## CaMn(SeO4)2 (I-4m2, #119)
r²SCAN+U results
remark: without LO-TO splitting
top zone-centre optical mode: 912 cm-1

## NiGa2Te4 (P1)
r²SCAN+rVV10 results
remark: without LO-TO splitting
top zone-centre optical mode: 221 cm-1

## hcp Zn
DFT-r2SCAN results
remark: without LO-TO splitting
top zone-centre optical mode: 152 cm-1
experimental value: highest zone-centre phonon 152 cm⁻¹ (hcp, 80 K, Γ3+ mode)

## Cs4SnO4 (P2_1/c, #14)
r²SCAN+rVV10 results
remark: without LO-TO splitting
top zone-centre optical mode: 642 cm-1

## Pb3Zr2TiO9 (Cm)
DFT-r2SCAN results
remark: without LO-TO splitting
top zone-centre optical mode: 770 cm-1

## hexagonal Dy(OH)3
DFT-r2SCAN results
remark: without LO-TO splitting
top zone-centre optical mode: 3797 cm-1
experimental value: highest zone-centre phonon 3600 cm⁻¹ (powder, Raman)

## Sr2Pb2EuCu3O8 (P4/mmm, #123)
DFT-r2SCAN results
remark: has imaginary modes; without LO-TO splitting
top zone-centre optical mode: 620 cm-1

## LaSbO4 (P2_1/c, #14)
DFT-r2SCAN results
remark: without LO-TO splitting
top zone-centre optical mode: 707 cm-1

## CuAuIn2Te4 (I-42m, #121)
r²SCAN+rVV10 results
remark: without LO-TO splitting
top zone-centre optical mode: 178 cm-1

## CuCdAlS3 (Cm)
DFT-r2SCAN results
remark: without LO-TO splitting
top zone-centre optical mode: 470 cm-1

## bertrandite (Be4Si2O7(OH)2)
DFT-r2SCAN results
remark: without LO-TO splitting
top zone-centre optical mode: 3731 cm-1

## PdSn4 (Ccce, #68)
DFT-r2SCAN results
remark: without LO-TO splitting
top zone-centre optical mode: 157 cm-1